hexagonal ScP2 (space group No. 191) was studied in DFT-r2SCAN, where its near-Fermi-level density of states (DOS, window half-width ≈ 0.2 eV) equals 0.439 states/eV per atom and its ⟨v_F⟩ equals 8.866 10⁵ m/s. Within DFT-PBEsol, monoclinic HfPt7Si8 (space group No. 6) is found to have a formation energy from the elements of -0.7 eV atom⁻¹. A sheet of CoTiO2Br2 (+2% uniaxial strain in its plane, at right angles to a shortest lattice vector, other dimensions held) was studied in DFT (LDA), where its near-Fermi-level density of states (DOS, window half-width ≈ 0.2 eV) equals 0.638 states/eV per atom, its spin polarization near E_F equals -85.61 % and its highest spin magnetic moment among all atomic sites equals 2.387 μB. Within vdW-DF-cx, tetragonal Na2CdSnS4 (space group No. 121) is found to have an electron band mass of 0.26 mₑ. Within PET-MAD-S 1.6 (machine-learned potential), tetragonal W3MoO12 (space group No. 99) (ε_biax = +0.75% in the (001) plane) is found to have a volume per atom of 14 Å³/atom. Within DFT-PBE, monoclinic Ta2NbMoP4 (space group No. 6) is found to have a theoretical E_gap of 0.0 eV. Within DFT-PBE, orthorhombic Ba4Ti2PtO10 (space group No. 64) (+1% axial strain in the [010] direction) (remark: doubtful) is found to have an electron band mass of 1.50 mₑ. monoclinic ScB3N4 (space group No. 12) was studied in r2SCAN+D3(BJ), where its average of the 3 shortest interatomic distances from the Sc site equals 2.133 Å. Within PET-MAD-S 1.6 (machine-learned potential), hexagonal BaPtPb (space group No. 187) is found to have a lowest zone-center optical phonon frequency (negative if imaginary) of 37.79 1/cm. Within DFT-PBE, rhombohedral MgCdSn2O6 (space group No. 146) (+3% axial strain in the [0001] direction) is found to have an electron band mass of 0.22 mₑ. Within DFT-PBE, cubic GeSi7 (space group No. 215) (+2% axial strain in the [111] direction) is found to have a volume per atom of 21 Å³/atom. Within DFT-PBE, ilmenite MgSnO3 (remark: doubtful: it includes the strain energy of another functional's geometry) is found to have a formation energy from the elements of -2.1 eV atom⁻¹. Within DFT-PBEsol, monoclinic Ti3CuAl2 (space group No. 10) ([001]–[010] shear strain: +6.75%) is found to have a theoretical E_gap of 0.0 eV. monoclinic RuNi3Si4 (space group No. 6) was studied in MACE-MPA-0 (machine-learned potential), where its polycrystalline shear modulus in the Voigt-Reuss-Hill approximation equals 82.66 GPa, its Hill-averaged Young's modulus equals 213.4 GPa, its ν_VRH equals 0.291, its aggregate compressional wave velocity V_P equals 6.616 km s⁻¹, its shear sound speed (polycrystalline) equals 3.593 km s⁻¹ and its θ_D from elastic constants equals 512.5 K. Mn3Fe3Ge2 (space group P-6m2) (-4.5% uniaxial strain along [0001], other dimensions held) was studied in CHGNet 0.3.0 (machine-learned potential), where its energy relative to the unstrained structure equals 11.17 meV/atom and its tension-positive uniaxial stress equals -7.056 GPa. Within DFT-PBE, GaAl6As7 (space group I-4m2) is found to have a formation energy from the elements of -0.5 eV atom⁻¹. Within TPSS, orthorhombic SnTeO4 (space group No. 65) is found to have a reciprocal of the direction-averaged inverse hole effective mass of 0.608 mₑ. tetragonal PbZrO3 (space group No. 99) (ε_biax = +0.75% in the (001) plane) was studied in DFT-PBEsol, where its volume per atom equals 14 Å³/atom. In experiments on unstrained PbZrO3 (Pbam), the volume is 14.27 Å³/atom (100 K, diffraction). monoclinic ZrTi3Si4 (space group No. 6) (ε_biax = +0.5% in the (001) plane) was studied in DFT-r2SCAN, where its cell parameter a equals 5.110 Å, its cell parameter along the b axis equals 3.693 Å, its lattice constant c equals 6.626 Å, its mass density equals 4.611 g cm⁻³, its average nearest-neighbor distance ⟨d_NN⟩ equals 2.513 Å and its d_min(Ti–first shell) equals 2.571 Å. Within rigid-ion Morse (force field), trigonal MgZnO2 (space group No. 156) (ε_biax = -3% in the (0001) plane) is found to have a volume per atom of 12 Å³/atom. A 2D sheet of GeBi2STe3 was studied in DFT-HSE06 (remark: doubtful), where its valence band maximum below the vacuum level equals 4.7 eV. fct CoPt was studied in DFT-r2SCAN, where its net magnetization equals 1.2 Bohr magnetons per atom. Experiment gives it a net moment of 1.2 μB/atom. PbSb2O6-type SrSb2O6 (space group No. 162) (ε_biax = +3% in the (0001) plane) was studied in DFT-PBE (remark: without LO-TO splitting), where its highest Γ-point phonon frequency equals 610 1/cm. Within DFT-PBE, orthorhombic TiVO4 (space group No. 65) is found to have a near-Fermi-level density of states (DOS, window half-width ≈ 0.2 eV) of 0.488 states/eV per atom, a spin polarization near E_F of 99.64 % and a highest spin magnetic moment among all atomic sites of 0.953 μB.